crystal; space group; system; experimental value; method; result
ordered Ge₀.₇₅Sn₀.₂₅; Fm-3m; -; -; DFT (LDA); "density of electronic states g(E) within roughly 0.2 eV on either side of the Fermi level 0.525 states/eV per atom; mean Fermi velocity ⟨vF⟩ 12.23 10⁵ m/s"
CaScGaC₂; P-4m2; -; -; GW (G0W0@PBE); calculated minimum direct energy gap 1.410 eV
Li₄PdCdAl₂; R3m; -; -; PET-OMAD-S (machine-learned potential); single-crystal elastic constant C44 24.37 GPa
tetragonal bismuthyl bromide; -; uniaxial strain ∥ [100]: +0.75%; unstrained BiOBr (P4/nmm): band gap = 2.92 eV (experimental value quoted from Springer Materials); r²SCAN+D3(BJ); calculated band gap 2.5 eV